With r2SCAN+rVV10, we obtain for the neutral Sn_Se defect (site 2 of 3) in monoclinic SnHf3Se8 [P2/m] (24 atoms per supercell) a calculated maximum bandgap in the neighbourhood of the Fermi energy of 0.481 eV and a calculated highest occupied to lowest unoccupied eigenvalue gap of 0.481 eV.

Calculations on a neutral O vacancy in Rb2K2OBr2 [I4/mmm] (35-atom cell) with r2SCAN+D3(BJ)-ATM yield a calculated maximum bandgap in the neighbourhood of the Fermi energy of 1.179 eV.

With HSE06, we obtain for tetragonal ordered In0.5Ga0.5As [I-42m] a calculated maximum bandgap in the neighbourhood of the Fermi energy of 0.713 eV and a calculated highest occupied to lowest unoccupied eigenvalue gap of 0.713 eV. Experimentally, In0.5Ga0.5As (alloy, F-43m) has a band gap of 0.72 eV (polycrystal, 300 K, direct, n = 5e16 to 2.5e18 cm-3, photoconductivity).

Calculations on CdGeP2 chalcopyrite with LDA yield a calculated maximum bandgap in the neighbourhood of the Fermi energy of 0.638 eV and a calculated highest occupied to lowest unoccupied eigenvalue gap of 0.638 eV. As measured, it has a band gap of 1.8 eV (chalcopyrite, 298 K).

With HSE06+D3(BJ), we obtain for the Sb_Si defect in monoclinic ordered SiS0.5Se1.5 [Cm] (Sb doping level: 8.33%) a calculated maximum bandgap in the neighbourhood of the Fermi energy of 1.396 eV, a calculated highest occupied to lowest unoccupied eigenvalue gap of 0.955 eV, a net spin magnetic moment per cell of 1 μ_B and a largest single-site spin moment (m_max) of 0.204 μ_B.

Calculations on monoclinic Sn2CaSe3 [C2/m] with HSE06 yield a calculated maximum bandgap in the neighbourhood of the Fermi energy of 0.807 eV and a calculated highest occupied to lowest unoccupied eigenvalue gap of 0.807 eV.

Calculations on Lu substituting for Sc (site 2 of 2) in Y2Sc4InN7 [R-3m] (1 in 12) with TM yield a calculated maximum bandgap in the neighbourhood of the Fermi energy of 0.366 eV and a calculated highest occupied to lowest unoccupied eigenvalue gap of 0.366 eV.

Calculations on the Na_K defect (site 1 of 2) in rhombohedral LaK3Br6 [R-3] (site fraction 1/12) with DSH yield a calculated maximum bandgap in the neighbourhood of the Fermi energy of 7.797 eV and a calculated highest occupied to lowest unoccupied eigenvalue gap of 7.797 eV.

Calculations on the Gd_Hf defect in cotunnite HfO2 [Pnma] (Gd doping level: 25%) with HSE06 yield a calculated maximum bandgap in the neighbourhood of the Fermi energy of 3.548 eV, a calculated highest occupied to lowest unoccupied eigenvalue gap of 0.978 eV, a net spin magnetic moment per cell of 6 μ_B and a largest single-site spin moment (m_max) of 6.833 μ_B. When undoped HfO2 (phase not stated) is measured, the band gap is 5.55 eV.

With HSE06, we obtain for the neutral Va_O defect (site 1 of 4) in orthorhombic Pb3RuO6 [Cmc21] (40 atoms per supercell) a calculated maximum bandgap in the neighbourhood of the Fermi energy of 1.734 eV, a calculated highest occupied to lowest unoccupied eigenvalue gap of 1.734 eV, a net spin magnetic moment per cell of 8 μ_B and a largest single-site spin moment (m_max) of 1.069 μ_B.

With HSE06, we obtain for rhombohedral Ga6InP3As4 [R3m] a calculated maximum bandgap in the neighbourhood of the Fermi energy of 1.470 eV and a calculated highest occupied to lowest unoccupied eigenvalue gap of 1.470 eV.

Calculations on the Cd_B defect (site 2 of 2) in β-CaB4O7 (site fraction 1/16) with TPSSh yield a calculated maximum bandgap in the neighbourhood of the Fermi energy of 4.710 eV, a calculated highest occupied to lowest unoccupied eigenvalue gap of 1.423 eV, a net spin magnetic moment per cell of 1 μ_B and a largest single-site spin moment (m_max) of 0.566 μ_B.

Calculations on Cs substituting for Ba in BaTiO3 [P21/m] (1 in 6) with HSE06 yield a calculated maximum bandgap in the neighbourhood of the Fermi energy of 2.957 eV, a calculated highest occupied to lowest unoccupied eigenvalue gap of 2.440 eV, a net spin magnetic moment per cell of 1 μ_B and a largest single-site spin moment (m_max) of 0.638 μ_B. Experimentally, undoped BaTiO3 (P4mm) has a band gap of 3.2 eV.

Calculations on orthorhombic Al4NP2As [Pmm2] with PBEsol+D3 yield a calculated maximum bandgap in the neighbourhood of the Fermi energy of 0.746 eV and a calculated highest occupied to lowest unoccupied eigenvalue gap of 0.746 eV.

With optPBE-vdW, we obtain for the Cu_Mg defect in trigonal ordered Mg0.5Zn0.5S [P3m1] (site fraction 1/9) a calculated maximum bandgap in the neighbourhood of the Fermi energy of 2.036 eV and a calculated highest occupied to lowest unoccupied eigenvalue gap of 0.000 eV.

With GW (G0W0@r2SCAN), we obtain for the neutral Va_Se defect (site 3 of 4) in triclinic ordered Hg0.5Zn0.5Se [P1] (32 atoms per supercell) a calculated maximum bandgap in the neighbourhood of the Fermi energy of 1.662 eV and a calculated highest occupied to lowest unoccupied eigenvalue gap of 1.662 eV.

With r2SCAN, we obtain for the neutral Zn_Cd defect (site 3 of 6) in trigonal ordered Cd0.75Zn0.25S0.125Se0.875 [P3m1] (48 atoms per supercell) a calculated maximum bandgap in the neighbourhood of the Fermi energy of 1.138 eV and a calculated highest occupied to lowest unoccupied eigenvalue gap of 1.138 eV.

With HSE06, we obtain for triclinic MnCl2Br2 [P-1] a calculated maximum bandgap in the neighbourhood of the Fermi energy of 0.911 eV, a calculated highest occupied to lowest unoccupied eigenvalue gap of 0.911 eV and a largest single-site spin moment (m_max) of 3.474 μ_B.

Calculations on F substituting for Cl (6-fold site) in RbCl2 [I4/mmm] (1 in 20) with DD-r2SCANH yield a calculated maximum bandgap in the neighbourhood of the Fermi energy of 5.029 eV and a calculated highest occupied to lowest unoccupied eigenvalue gap of 5.029 eV.

With BLYP, we obtain for cubic AlCoBe4 [F-43m] a calculated maximum bandgap in the neighbourhood of the Fermi energy of 0.400 eV and a calculated highest occupied to lowest unoccupied eigenvalue gap of 0.400 eV.

With r2SCAN, we obtain for a neutral Rb vacancy in RbScTe2 [P63/mmc] (32-atom cell) a calculated maximum bandgap in the neighbourhood of the Fermi energy of 1.239 eV and a calculated highest occupied to lowest unoccupied eigenvalue gap of 0.000 eV.

Calculations on the P_O defect (next to 3 Ca and 3 Mg) in trigonal MgCa2O3 [P-3m1] (site fraction 1/12) with DD-r2SCANH (remark: doubtful) yield a calculated maximum bandgap in the neighbourhood of the Fermi energy of 2.526 eV.

With HSE06, we obtain for the Cu_Cd defect in monoclinic CdAg2SiSe2Te2 [C2] (site fraction 1/4) a calculated maximum bandgap in the neighbourhood of the Fermi energy of 1.210 eV and a calculated highest occupied to lowest unoccupied eigenvalue gap of 0.000 eV.

With r2SCAN+D3(BJ), we obtain for the Cl_S defect in hexagonal IrCsS2 [P63/mmc] (site fraction 1/16) a calculated maximum bandgap in the neighbourhood of the Fermi energy of 1.148 eV and a calculated highest occupied to lowest unoccupied eigenvalue gap of 0.000 eV.